DFT results

Crystal, Symmetry, Case, Theory, Remark, Result, experimental value
BaSrMn2O6, P-6m2, no spin, LDA+U, doubtful: it includes the strain energy of another functional's geometry, energy relative to the ferromagnetic start 2392 meV per Mn atom, -
AlB₃P₄, "Imm2, No. 44", -, GFN1-xTB (tight binding), -, volume 19 Å³/atom, -
YScIn2N4, Fmmm, +3% uniaxial strain along [010], DFT (PBE), -, volume 13 Å³/atom, -
oP10-iron tetraboride, -, -, DFT-LDA, -, density of states within about 0.2 eV of the Fermi level 0.335 states/eV per atom, -
ordered Sc₀.₅Al₀.₅N, "P3m1, No. 156", -, MS2, -, formation energy -1.5 eV/atom, -
bismuth selenobromide, "Pnma, No. 62", in the BiSBr lattice, HSE06@PBE, -, theoretical band gap 1.9 eV, unstrained BiSeBr (Pnma): optical gap 1.5 eV (light polarised E parallel to c)
HfTaSi₂, "Pmmm, No. 47", -, PET-OMat-S (machine-learned potential), -, shear modulus (Hill average) 63.50 GPa; Young's modulus (Hill average) 167.0 GPa; Poisson's ratio (Hill average) 0.315; longitudinal speed of sound in a polycrystal 4.764 km/s; transverse speed of sound in a polycrystal 2.477 km/s; elastic Debye temperature 323.1 K, -
ordered In₀.₅GaAl₀.₅O₃, "R3, No. 146", +1% [11̄00] uniaxial strain, r2SCAN meta-GGA, -, lattice constant c 13.62 Å; density 6.162 g/cm³; mean distance to the nearest neighbour 1.935 Å; shortest distance from O to its first shell of neighbours 1.902 Å; longest distance from O to its first shell of neighbours 2.284 Å; mean transverse strain -0.309 %, -
ordered Si₁.₅Ge₀.₅C, "Imm2, No. 44", (001)-plane biaxial strain: -2%, r2SCAN meta-GGA, -, volume 13 Å³/atom, -
NaH, Fm-3m, -, r2SCAN meta-GGA, -, volume 14 Å³/atom, volume 14.53 Å³/atom (diffraction)
Ru₂Ni, "P3̄m1, No. 164", -, WC, -, theoretical band gap 0.0 eV, -
Sn₂Si₄C₃Ge₃, "Cm, No. 8", (010)-plane biaxial strain: -2.4%, DFT (PBEsol), -, volume 16 Å³/atom, -